DFT results

Q: What does LDA give for SnO₂ (No. 154)?
A: The formation energy from the elements is -1.47 eV/atom.
In experiments on SnO2 (cassiterite, P42/mnm), the formation enthalpy is -580.8 kJ/mol (298.15 K).

Task: estimate the revTPSS result for B2 TiRh.
Answer: atomic volume 14.6 Å3/atom
As measured, TiRh (P4/mmm) has a volume of 14.60 Å³/atom (diffraction).

Q: What does LDA give for HfTi2C3 (C2/m) (remark: doubtful: it includes the strain energy of another functional's geometry)?
A: The formation energy from the elements is -0.89 eV/atom.

Task: estimate the PBE result for NiAgIn₃ (No. 156) ((101̄0) plane strained biaxially by +1%).
Answer: lattice parameter c 5.601 angstrom, volumetric mass density 8.096 g/cc, nearest-neighbor distance averaged over all atoms 2.754 angstrom, shortest Ni–neighbor distance in the first coordination shell 2.703 angstrom, largest Ni–ligand distance in the first coordination shell 3.147 angstrom and out-of-plane strain normal to (101̄0) -0.937 %